Within PET-OMat-S (machine-learned potential), SrO2 [Pnma, orthorhombic] (biaxially strained by +1.6% in the (001) plane) is found to have an average volume per atom of 17.9 Å³/atom. Experiment gives unstrained SrO2 (I4/mmm) a volume of 13.76 Å³/atom (diffraction). Within r²SCAN, Ta2NaLiO6 [Amm2, orthorhombic] is found to have an average volume per atom of 12.3 Å³/atom. InKBr3 [R-3, rhombohedral] (in the unit cell of KInCl3) was studied in SevenNet-l3i5 (machine-learned potential), where its elastic stiffness c11 equals 26.22 GPa, its elastic stiffness c12 equals 44.69 GPa, its elastic stiffness c13 equals 21.88 GPa, its elastic stiffness c33 equals 21.31 GPa and its elastic stiffness c44 equals -42.88 GPa. Within HSE, SnCdPb2Te4 [F222, orthorhombic] is found to have an electronic density of states near the Fermi level (within about 0.4 eV) of 0.035 states/eV per atom. Within MS-B86bl, ZrNI [P4/nmm, tetragonal] is found to have a calculated direct gap Eg,dir of 2.017 eV. Within CHGNet 0.3.0+D3(BJ) (machine-learned potential), C2H6Zn [P21/c] (at 0.5 GPa) is found to have an average volume per atom of 8.6 Å³/atom. Experimentally, C2H6Zn (P21/c) at ambient pressure has a volume of 10.61 Å³/atom (150 K, diffraction). Al5NiCoTi4 [Pm, monoclinic] was studied in CHGNet 0.3.0 (machine-learned potential), where its average volume per atom equals 15.6 Å³/atom. Pb2Mg2S2TeSe [Pm, monoclinic] was studied in mTASK, where its hole effective mass (harmonic mean over directions) equals 0.349 m_0 and its median optical excitation energy equals 6.054 eV. InKP2S7 [C2, monoclinic] (1 GPa) was studied in LDA (remark: doubtful), where its hole effective mass (harmonic mean over directions) equals 1.023 m_0. SnHf2Se4Te2 [C2/m, monoclinic] was studied in r²SCAN-L, where its calculated E_gap equals 0.00 eV. Co [Fm-3m, cubic] was studied in HISS, where its magnetic moment equals 1.77 Bohr magnetons per atom. Measurements on it find a saturation moment per atom of 1.7 μB (fcc, bulk phase value). Within LDA, CdSrO2 [P4/mmm, tetragonal] (remark: doubtful: it includes the strain energy of another functional's geometry) is found to have a formation energy from the elements of -2.09 eV/atom. Within r²SCAN+rVV10, NiSeO3 [Pnma] (-4.5% biaxial strain in the (001) plane) (remark: not the ground state) is found to have a magnetic moment of 0.40 Bohr magnetons per atom. Within GGA-PBEsol, Si5Ge4Sn [Imm2, orthorhombic] (6 GPa) is found to have an average volume per atom of 20.9 Å³/atom. NiPd2Mn2Co3 [P-4m2, tetragonal] was studied in r²SCAN, where its crystal density equals 8.913 g cm⁻³, its mean nearest-neighbor separation equals 2.614 Å, its cell length a equals 3.696 Å, its c lattice constant equals 7.611 Å and its mean distance d_avg of the 12 nearest atoms from the Mn site equals 2.640 Å. Within HSE, AgPbOBr [P4/nmm] is found to have a calculated E_gap of 1.19 eV.